Calculated properties

Compound, Symmetry, Case, experimental value, Theory, Remark, Result
antifluorite dipotassium sulfide, -, -, -, PET-MAD-S 1.6+D3(BJ) (machine-learned potential), without LO-TO splitting, highest-frequency Γ mode without LO–TO splitting 178 cm^-1
orthorhombic GeSi2O6, "C222, No. 21", +2% strain applied along the [010] axis, -, PBE, -, cell parameter a 5.157 Å; b 9.286 Å; cell length c 5.637 Å; density ρ 2.766 g/cm^3; average nearest-neighbor distance 1.639 Å; shortest center-to-vertex distance in the Ge coordination polyhedron 1.747 Å
orthorhombic SnSi3Ge4, "Pmm2, No. 25", under biaxial strain of +2% in the (001) plane, -, LDA, -, frequency of the lowest Γ-point optical mode (negative values denote imaginary frequencies) 59.31 cm^-1
rhombohedral TlAlSSe, "R3m, No. 160", under biaxial strain of +2.25% in the (0001) plane, -, optB88-vdW, -, frequency of the lowest Γ-point optical mode (negative values denote imaginary frequencies) 46.68 cm^-1
trigonal CaCd2P2, "P-3m1, No. 164", at 3 GPa, CaCd2P2 (P-3m1) at ambient pressure: volume = 22.28 Å³/atom (diffraction), MACE-MPA-0 (machine-learned potential), -, average volume per atom 22 Å^3/atom
rhombohedral Cd2SSe, "R3m, No. 160", -, -, PBEsol, -, hole eff. mass (directional harmonic avg.) 0.209 m_e
hexagonal Ca3HfCAs2, "P-6m2, No. 187", -, -, MACE-MPA-0 (machine-learned potential), -, E_form -0.4 eV/atom
BaCd2PAs, P4mm, -, -, PBEsol, doubtful: the gap is so narrow that the bands may be inverted, electron effective mass m* 0.19 m_e
Ag5Cu2Sn5, P3m1, -, -, LDA, -, electronic DOS in a window of about ±0.4 eV centered on the Fermi energy 0.402 states/eV per atom
tetragonal Pb2AlTaO6, "P4/mmm, No. 123", -, -, r2SCAN, -, hole eff. mass (directional harmonic avg.) 0.505 m_e
cubic Mo6AlSi, "Pm-3, No. 200", -, -, PBE, -, electronic DOS in a window of about ±0.2 eV centered on the Fermi energy 0.512 states/eV per atom
trigonal Si6GeSn5, "P3m1, No. 156", under biaxial strain of -1% in the (0001) plane, -, PBE, -, cell parameter a 4.173 Å; cell length c 20.99 Å; density ρ 4.377 g/cm^3; average nearest-neighbor distance 2.493 Å; shortest center-to-vertex distance in the Sn coordination polyhedron 2.584 Å; maximum first-shell Sn–neighbour separation r_max 2.862 Å
n = 2 Ruddlesden–Popper Sr3Ti2O7, -, under biaxial strain of -2% in the (001) plane, unstrained Sr3Ti2O7 (I4/mmm): volume = 12.92 Å³/atom (diffraction), rigid-ion Morse (force field), -, average volume per atom 13 Å^3/atom
monoclinic Ti3VO8, "C2/m, No. 12", strained +5.4% in shear between [010] and [100], -, SCAN, -, net magnetic moment μ 0.1 μ_B/atom
tetragonal MgZnSSe, "P4/mmm, No. 123", -, -, LDA, -, average volume per atom 17 Å^3/atom
monoclinic Mo2SbS2, "P21/m, No. 11", -, -, RPBE, -, electronic DOS in a window of about ±0.2 eV centered on the Fermi energy 0.328 states/eV per atom
orthorhombic CrVO4, Cmcm, "-1.5% uniaxial strain along [001], other dimensions held", -, PBE, -, average nearest-neighbor distance 1.763 Å; shortest center-to-vertex distance in the O coordination polyhedron 1.668 Å; maximum first-shell O–neighbour separation r_max 2.000 Å
cubic SrBi3, "Pm-3m, No. 221", using the CaBi3 cell parameters, -, PET-MAD-S 1.6 (machine-learned potential), -, "speed of sound (longitudinal, polycrystalline) 2.725 km/s; polycrystalline transverse sound velocity 1.106 km/s; Debye temperature from elastic constants 119.2 K"
trigonal MgHg2STe2, "P3m1, No. 156", -, -, PBEsol, -, average volume per atom 31 Å^3/atom
rhombohedral Mg3Zn2O5, "R-3m, No. 166", -, -, PBEsol, without LO-TO splitting, highest-frequency Γ mode without LO–TO splitting 643 cm^-1
cubic ZnIr, "Pm-3m, No. 221", -, -, LDA, -, average volume per atom 13 Å^3/atom
monoclinic Ba2TiOF6, "Cc, No. 9", -, -, PBEsol, -, shortest center-to-vertex distance in the Ti coordination polyhedron 1.744 Å; maximum first-shell Ti–neighbour separation r_max 2.045 Å
hexagonal ReSTe, "P-6m2, No. 187", -, -, rev-vdW-DF2, -, cell parameter a 3.350 Å; cell length c 13.01 Å; density ρ 9.080 g/cm^3; average nearest-neighbor distance 2.565 Å
tetragonal Pb2ZrSnO6, "I4/m, No. 87", -, -, PBE, -, average volume per atom 14 Å^3/atom